Simulation summary

| Formula | Symmetry | Case | expt. | Functional | Remark | Result |
|---|---|---|---|---|---|---|
| HgS₂TeZn₂ | No. 156 | - | - | r²SCAN | - | mean atomic volume 24.6 Å3/atom |
| BaAlP2O8 | P-3m1 | - | - | SCAN+rVV10 | - | mean atomic volume 13.2 Å3/atom |
| S₅Se₃Sn₃Ta | No. 6 | - | - | r²SCAN+rVV10 | - | formation energy per atom -0.66 eV per atom |
| Ca2PtO4 | Cmmm | - | - | GGA-PBEsol | - | mean atomic volume 14.2 Å3/atom |
| C₂Nb₂Ta | No. 12 | - | - | GGA-PBEsol | - | mean atomic volume 12.6 Å3/atom |
| In₂SeTe | No. 46 | - | - | PET-OMAD-S (machine-learned potential) | - | max. Γ phonon freq. (computed cell) 210.9 1/cm |
| magnesium orthosilicate | No. 122 | at a pressure of 1.5 GPa | Mg2SiO4 (Fd-3m) at ambient pressure: highest zone-centre phonon 834 cm⁻¹ (Raman) | r²SCAN | without LO-TO splitting | highest phonon wavenumber at q = 0 (without LO–TO splitting) 961 1/cm |
| CrB-type nickel monoboride | - | +4.5% shear, axes [010] and [100] | - | GGA-PBEsol | - | lowest zone-center optical phonon frequency (negative if imaginary) 208.7 1/cm |